## face-centered cubic Ir
optB88-vdW results
longitudinal speed of sound: 5.34 km/s
transverse speed of sound: 3.11 km/s
Debye temperature: 419 K
measured: longitudinal speed of sound 5.32 km/s (polycrystal), transverse speed of sound 3050 m/s, or 3.05 km/s (fcc), Debye temperature 425 K (fcc, 0 K)